SrAl4 (I4/mmm) / PET-OMat-S (machine-learned potential) / atomic volume: 22.3 Å^3/atom
trigonal CaAl2Si2 (11-20) (P-3m1), 4.2-Å-thick slab / PBEsol+D3 / calculated band gap: 0.69 eV [lab value: bulk CaAl2Si2 (CaAl2Si2 type, P-3m1): band gap 0 eV (a metal, no gap)]
hexagonal HfMg (11-20) (P-6m2), 6.1-Å-thick slab / DFT (PBE) / work function: 3.45 eV
hexagonal NaSnP (P63mc), neutral P self-interstitial (P_i), supercell of 24 atoms / PBE+D3 (remark: doubtful: the moment doesn't fit the electron count, so bands are partly filled on this k-mesh) / M_tot per cell: 0.660 Bohr magnetons / maximum local spin moment: 0.246 Bohr magnetons
Rh2O3 (R-3c), (0001) surface, 9.2 Å film / DFT (LDA) (remark: doubtful: it includes the strain energy of another functional's geometry) / E_surf: 1.83 J/m2
rutile stannic oxide (100) (P42/mnm), 7.2-Å-thick slab / HSE06@PBE / calculated lowest direct band-gap energy E_dir: 3.100 eV [lab value: bulk SnO2 (P42/mnm): band gap 3.47 eV (298 K)]
Mn3FeTe4 (P-3m1), (10-10) surface, 10.6 Å film / SevenNet-0 (machine-learned potential) / E_surf: 0.40 J/m2
monoclinic ScInN2 (C2/m) / MACE-MPA-0 (machine-learned potential) / lowest zone-center optical phonon frequency (negative if imaginary): 93.12 cm^-1
NbVO5 (Pmn21), (100) surface, 3.7 Å film / DFT (PBE) / E_surf: 0.42 J/m2
trigonal W2S3Se (P3m1) / r2SCAN+rVV10 / calculated largest energy gap near the Fermi level: 0.925 eV / calculated highest occupied to lowest unoccupied eigenvalue gap: 0.925 eV
ε-indium monoselenide, nanosheet, number of layers: 2 / PBE+D3(BJ) / calculated lowest direct band-gap energy E_dir: 1.108 eV [lab value: InSe (P-6m2): optical gap 1.9 eV (film, 2 layers, 300 K, photoluminescence)]
rhombohedral MgSbSe3 (R-3), nanosheet, layer number N = 1 / hybrid DFT (HSE06) / calculated band gap: 1.90 eV